Crystal & Symmetry & Case & measured & Theory & Remark & Result \\
\hline
Hf2TiWSi8 & C222 & +3.38% shear strain between [001] and [100] & - & PBE & - & mean nearest-neighbour distance 2.571 angstrom; minimum distance from Ti to its nearest neighbors 2.624 angstrom; longest Ti bond length in the first coordination shell 2.886 angstrom \\
Cs$_2$Pb$_2$Cl$_3$Br$_3$ & P$\bar{4}$m2, No. 115 & - & - & PBE & - & ΔH$_f$ -1.47 eV atom⁻¹ \\
Hf$_8$Al$_2$C$_3$N$_3$ & P3m1, No. 156 & - & - & SCAN & - & calculated E$_{gap}$ 0.00 eV \\
BaCd2P2 & P-3m1 & on the lattice of BaCd2As2 & - & PBE & - & elastic constant C$_{33}$ 70.53 GPa; elastic constant C$_{44}$ 23.94 GPa; polycrystalline Poisson's ratio ν (Hill average) 0.195; speed of sound (longitudinal, polycrystalline) 3.748 km s⁻¹; speed of sound (shear waves, polycrystal) 2.307 km s⁻¹; Debye temperature from elastic constants 248.3 K \\
KFe2F6 & C2/c & - & - & PBE+U & - & unit-cell parameter a 10.46 angstrom; length of lattice vector b 10.64 angstrom; c 7.228 angstrom; ∠(a, c) of the conventional cell 133.6 degrees \\
manganese monosilicide & P2$_1$3, No. 198 & keeping the MnGe lattice & - & PBEsol & - & mean nearest-neighbour distance 2.342 angstrom; average nearest-neighbor distance at the 13-coordinate Si site 2.692 angstrom \\
Ta4CN & P312 & - & - & PBEsol & - & average volume per atom 13.4 Å3/atom \\
BiSbTe$_3$ & Cc, No. 9 & - & - & PBEsol & doubtful: it includes the strain energy of another functional's geometry & ΔH$_f$ -0.02 eV atom⁻¹ \\
disilicon dinitride oxide & Cmc2$_1$, No. 36 & biaxial ε$_∥$ = +1.2%, (010) plane & - & PBE+D4 & - & energy relative to the unstrained structure 3.358 meV per atom; mean biaxial stress (tension positive) 3.690 GPa \\
SrPb$_3$ & Pm$\bar{3}$m, No. 221 & biaxial ε$_∥$ = -3%, (001) plane & unstrained SrPb3 (Pm-3m): band gap 0 eV (a metal, no gap) & LDA & - & calculated E$_{gap}$ 0.00 eV \\
ZrTaF6 & Fm-3m & - & - & PET-OMat-S (machine-learned potential) & - & average volume per atom 18.5 Å3/atom \\
α-NbPd$_3$ & - & - & - & r2SCAN & - & electronic DOS in a window of about ±0.2 eV centered on the Fermi energy 0.451 states/eV per atom; ⟨v$_F$⟩ 4.759 10⁵ m/s \\